First-principles data

crystal  space group  case  method  remark  volume [Å³ per atom]  measured
orthorhombic Mn₃Ni₃Sn₂  Amm2  -2.4% (001) biaxial strain  PBEsol  -  12.8  -
Hf2Zr3N5  R-3m  +0.5% uniaxial strain along [010]  PET-OMAD-S (machine-learned potential)  -  11.6  -
tetragonal magnesium oxide  P4₂/mnm  -2% strain applied along the [001] axis  SevenNet-l3i5+D3(BJ) (machine-learned potential)  -  12.4  unstrained MgO (Fm-3m): volume = 9.44 Å³/atom (diffraction)
cubic MnAu  Pm3̄m  -  PBE  not the ground state  16.7  -
Mn3FeNi12  P4/mmm  -  MEAM (force field)  -  11.3  -
monoclinic Zn₄S₃Se  Pm  +0.75% strain applied along the [001] axis  Stillinger-Weber (force field)  -  20.8  -
tetragonal Pb₂SbTaO₆  P4/mmm  under an applied pressure of 8 GPa  r2SCAN  -  13.5  -
monoclinic InGa₂AlO₆  Cm  -3% strain applied along the [100] axis  PBE  -  11.3  -